DFT results

KMnVO4 (P321)
functional: r2SCAN+U
formation energy: -2.3 eV per atom

Cs2PbCdTe4 (I-42m)
functional: r2SCAN+rVV10
shear modulus: 10 GPa
Young's modulus: 25 GPa

CoTeO4 (I4_1md)
functional: r2SCAN+rVV10
theoretical energy band gap: 0.0 eV
expt.: CoTeO4 (dirutile-type monoclinic, P21/c): band gap = 2.42 eV (optical absorption spectroscopy)

cesium chromium trichloride (I4/mmm)
functional: DFT-r2SCAN
volume per atom: 80 Å3/atom
expt.: CsCrCl3 (P63mc): volume = 28.38 Å³/atom (diffraction)